| Crystal | Symmetry | System | experimental value | Method | Remark | Result |
|---|---|---|---|---|---|---|
| Fe3Co4 | - | thin (001)-oriented layer, ≈10-Å-thick layer, film plane {100} in the underlying cubic frame, outermost Co exchanged for Ni | - | HISS | doubtful: the cells may be in different spin or electronic states, so their differences needn't come from the stated change | net magnetic moment μ 2.3 Bohr magnetons per atom |
| Rb2AgRhCl6 | - | thin (10-10)-oriented layer, ≈12-Å-thick layer with the outermost Rb substituted by Cs, indices in the ordered crystal's lattice basis | - | DFT-PBEsol | - | E_vac − E_VBM 4.7 eV |
| Li2EuGeS4(100) slab | I-42m, No. 121 | film thickness 6.5 Å | - | HISS | - | E_vac − E_VBM 6.6 eV |
| Ba2AuCuAs2(11-20) slab | P-6m2, No. 187 | film thickness 6.6 Å | - | DFT-HSE06 | - | E_vac − E_VBM 3.7 eV |
| Cs2Pd2CoS4 | Fmmm, No. 69 | neutral point defect V_{Co}, 36 atoms/cell | - | DFT-r2SCAN | - | average outward displacement of the defect's nearest neighbors 0.255 Å; largest displacement of a host atom 0.302 Å |
| Mg4La5Ag | P4/mmm, No. 123 | point defect Li_{Ag}, 1 of 4 replaced | - | DFT-PBEsol | - | energy of substitution 0.7 eV |
| BaPdRhGe2 | I-4m2 | Au substituting for Pd, 1 in 5 | - | WC | - | DOS within ~0.4 eV of E_F 0.654 states/eV per atom |
| Ru2CuAl3(101) slab | P4/mmm, No. 123 | film thickness 11.4 Å | - | DFT-r2SCAN | - | average nearest-neighbor distance 2.497 Å; film thickness (nucleus to nucleus) 10.18 Å; shortest interatomic distance 2.434 Å |
| Rh8Co(001) slab | I4/mmm, No. 139 | film thickness 3.7 Å | - | DFT-HSE06 | not the ground state; doubtful | electron work function 4.4 eV |
| K2Li3Br5 | C2/m, No. 12 | neutral point defect V_{Br} (site 2 of 3), supercell size: 30 atoms, reference: pure elements | - | DFT-PBEsol | - | formation enthalpy 4.2 eV |
| Pd7Cu5 | C2/m, No. 12 | - | - | MEAM (force field) | - | lowest zone-centre optic mode frequency (negative when imaginary) 56.72 cm⁻¹ |
| BaGeAs | P-6m2 | (11-20) surface, 9.2 Å film | - | DFT (LDA) | - | DOS within ~0.2 eV of E_F 0.375 states/eV per atom |
| Cs2SnZn2Te4 | P-1, No. 2 | neutral point defect V_{Cs}, supercell size: 27 atoms, reference: pure elements | - | WC | doubtful: it includes the strain energy of another functional's geometry | formation enthalpy 2.8 eV |
| CaO (calcium oxide) | P63/mmc, No. 194 | (11-20) slab, film thickness 9.9 Å | CaO (Fm-3m): mean surface energy = 1.37 J/m² (296 K, surface enthalpy from heat of dissolution of powder, heat of solution calorimetry) | MACE-MPA-0 (machine-learned potential) | - | E_surf 0.8 J m⁻² |
| FeCo5Pd(11-20) slab | R3m, No. 160 | film thickness 6.3 Å | - | DFT-PBEsol | - | average nearest-neighbor distance 2.367 Å; film thickness (nucleus to nucleus) 5.538 Å; shortest interatomic distance 2.298 Å |
| Cd5ZnS5Te | P3m1, No. 156 | neutral point defect Zn_{i}, supercell size: 36 atoms, reference: pure elements | - | DFT-r2SCAN | - | formation enthalpy 1.7 eV |
| Sr3Sn2O7 | Cmcm, No. 63 | point defect Rb_{Sr} (5-fold site), 1 of 6 replaced | - | DFT-r2SCAN | - | cell parameter a 20.62 Å; cell length b 5.811 Å; lattice constant c 5.778 Å; average distance from the dopant site to its 5 nearest neighbors 2.861 Å; change in average atomic volume 1.598 % |
| 3R-copper gallium oxide | - | - | band gap = 2.55 eV (powder, optical absorption) | M08-HX | - | theoretical widest DOS gap near the Fermi level E_F 6.080 eV; theoretical E_gap (HOMO-LUMO) 6.080 eV |
| La2PdAl6 | - | thin (10-10)-oriented layer, ≈10-Å-thick layer with the outermost Al substituted by Ga, indices in the ordered crystal's lattice basis | - | DFT-HSE06 | - | theoretical E_g 0.0 eV |
| RbSbTe2 | R3m, No. 160 | - | - | DFT-PBEsol | - | single-crystal elastic constant C13 18.98 GPa; single-crystal elastic constant C33 48.78 GPa; single-crystal elastic constant C44 16.99 GPa; Poisson's ratio (Voigt–Reuss–Hill average) 0.275; longitudinal wave velocity of the polycrystalline aggregate 3.016 km/s; S-wave velocity of the polycrystalline material 1.680 km/s |
| Sr2Zr3O8(110) slab | C2/m, No. 12 | film thickness 11.2 Å | - | DFT (LDA) | doubtful: it includes the strain energy of another functional's geometry | E_surf 1.2 J m⁻² |
| Ni3CuAl4 | Im-3m, No. 229 | neutral point defect Al_{Cu}, 32 atoms/cell | - | DFT-r2SCAN | - | average outward displacement of the defect's nearest neighbors 0.070 Å; largest displacement of a host atom 0.070 Å |
| NbRh2Pd | P4/mmm, No. 123 | point defect Au_{Pd}, 1 of 8 replaced | - | revTPSS | - | DOS within ~0.4 eV of E_F 0.628 states/eV per atom |
| SrZn11 | I41/amd, No. 141 | point defect Ga_{Zn} (site 3 of 3), 1 of 22 replaced | - | DFT-r2SCAN | - | DOS within ~0.4 eV of E_F 0.200 states/eV per atom |
| Ni2P2O7 | C2/m | - | - | DFT-HSE06 | not the ground state | shortest interatomic distance 1.521 Å |
| CsTe2O6 | Fd-3m, No. 227 | neutral point defect H_{i}, supercell size: 36 atoms, reference: pure elements | - | DFT-HSE06 | doubtful: it includes the strain energy of another functional's geometry | formation enthalpy -0.4 eV |
| SrMg5O6 | C2/m | - | - | SevenNet-l3i5+D3(BJ) (machine-learned potential) | - | heat of formation -2.7 eV/atom |
| Cu2CdSiS3Se(010) slab | Cm, No. 8 | film thickness 7.7 Å | - | r2SCAN+D3(BJ)-ATM | - | E_vac − E_VBM 5.8 eV |
| Ga3AlN2As2(010) slab | Cm, No. 8 | film thickness 7.1 Å | - | DFT-r2SCAN | - | E_surf 0.1 J m⁻² |
| YAuGe | Cmc21, No. 36 | - | YAuGe (P63mc): volume = 20.52 Å³/atom (diffraction) | DFT-r2SCAN | - | atomic volume 21 Å3/atom |
| CdHg2SeTe2 | I-4m2, No. 119 | vanadium incorporated on the cadmium sublattice, 1 of 5 replaced | - | r2SCAN+D3(BJ)-ATM | doubtful: the moment doesn't fit the electron count, so bands are partly filled on this k-mesh | theoretical E_gap (HOMO-LUMO) 0.000 eV |
| La2Cd2PSbO2 | P4mm, No. 99 | neutral point defect Cd_{Sb}, 32 atoms/cell | - | DFT-r2SCAN | - | average outward displacement of the defect's nearest neighbors -0.024 Å; largest displacement of a host atom 0.094 Å |